DFT results

formula & symmetry & functional & remark & result & expt. \\
\hline
spinel MnCr2S4 & Fd-3m & rev-vdW-DF2 & - & spin moment of Mn 3.79 μB; spin moment of Cr 2.51 μB & ordered moment 4.7 μB (for Mn, at 4.2 K, by neutron diffraction), ordered moment 3 μB (powder, for Cr, 4.2 K, neutron diffraction) \\
perovskite sodium trifluoromanganate & - & vdW-DF-cx & - & spin moment of Mn 4.14 μB & - \\
cubic PdMn & Pm-3m & revPBE & - & spin moment of Mn 3.88 μB & PdMn (CuAuI type, P4/mmm): ordered moment 4.4 μB (for Mn, 298 K, neutron diffraction) \\
half-Heusler NiMnSb & - & HSE06 hybrid DFT & - & spin moment of Mn 4.16 μB; spin moment of Ni 0.08 μB & ordered moment 3.85 μB (for Mn, XMCD sum rules), ordered moment 0.19 μB (for Ni, at 15 K, by polarised neutron scattering) \\
α-manganese(II) molybdate & - & HSEsol & - & spin moment of Mn 4.14 μB & - \\
Mn2ZnAs2 & P-3m1 & RPBE & - & spin moment of Mn 3.39 μB & - \\
Heusler AlVMn$_2$ & Fm-3m & revTPSS & - & spin moment of Mn 1.40 μB; spin moment of V 0.77 μB & ordered moment 1.5 μB (L21, for Mn, 298 K, neutron powder diffraction), ordered moment 0.9 μB (for V, by neutron diffraction) \\
Mn$_2$Sc Laves phase & - & AM05 & - & spin moment of Mn 0.00 μB & - \\
tetragonal Mn$_2$BaSb$_2$ & I4/mmm & r2SCAN meta-GGA & - & spin moment of Mn 4.16 μB & ordered moment 3.83 μB (tetragonal ThCr2Si2-type, single crystal, for Mn, 6 K, single-crystal neutron diffraction) \\
braunite Mn$_7$SiO$_{12}$ & - & HSE06 hybrid DFT & - & spin moment of Mn 4.27 μB & - \\
CuAu-I-type platinum manganese & - & vdW-DF-cx & - & spin moment of Mn 3.59 μB & ordered moment 4.3 μB (tetragonal, for Mn, 290 K) \\
hexagonal yttrium manganate (YMnO$_3$) & P6$_3$cm & optB86b-vdW & - & spin moment of Mn 3.05 μB & ordered moment 3.3 μB (hexagonal, for Mn, 10 K, neutron powder diffraction) \\
BaMn2As2 & I4/mmm & DFT (PBE) & - & spin moment of Mn 3.38 μB & ordered moment 3.88 μB (tetragonal ThCr2Si2-type, for Mn, 10 K, neutron powder diffraction) \\
monoclinic manganese tetraboride (MnB$_4$) & P2$_1$/c & B3LYP & - & spin moment of Mn 0.78 μB & - \\
pyrite-type manganese ditelluride & - & DFT (PBE) & - & spin moment of Mn 3.22 μB & ordered moment 5 μB (pyrite, for Mn) \\
tetragonal MnPb$_2$O$_4$ & P-42$_1$c & DFT (PBE) & - & spin moment of Mn 2.35 μB & - \\
hexagonal holmium manganite & P6$_3$cm & HSEsol & 4f moments left out & spin moment of Mn 3.20 μB & ordered moment 3.5 μB (hexagonal YMnO3 type, for Mn, neutron diffraction) \\
BiMn2O5 & Pbam & r²SCAN0 & - & spin moment of Mn 3.32 μB & - \\
tetragonal MnNa$_2$Ge$_2$Se$_6$ & I4/mcm & rVV10 & - & spin moment of Mn 4.08 μB & - \\
MnGa4 & Im-3m & DFT (PBEsol) & - & spin moment of Mn 1.01 μB & ordered moment 0.8 μB (cubic PtHg4 type, for Mn, 1.5 K, neutron powder diffraction) \\
L12 IrMn$_3$ & - & vdW-DF-cx & - & spin moment of Mn 2.45 μB & ordered moment 2.6 μB (L12 (AuCu3 type), for Mn) \\
Heusler GaVMn$_2$ & - & r²SCAN+D3 & - & spin moment of Mn 3.31 μB; spin moment of V 1.95 μB & ordered moment 1.28 μB (for Mn, with roughly 8% anti-site disorder, at 6 K, by neutron diffraction), ordered moment 0.71 μB (for V, 295 K, neutron diffraction at room temperature) \\
Mn3Si & Fm-3m & RPBE & - & spin moment of Mn 2.60 μB & ordered moment 0.19 μB (DO3, for Mn, A,C site) \\
tetragonal NiMn & P4/mmm & PBE0 & - & spin moment of Mn 3.99 μB; spin moment of Ni 1.11 μB & NiMn (tetragonal, P4/mmm): ordered moment 4 μB (for Mn, 0 K) \\
K2Mn(SO4)2·2H2O & P-1 & DFT-LDA & - & spin moment of Mn 4.04 μB & - \\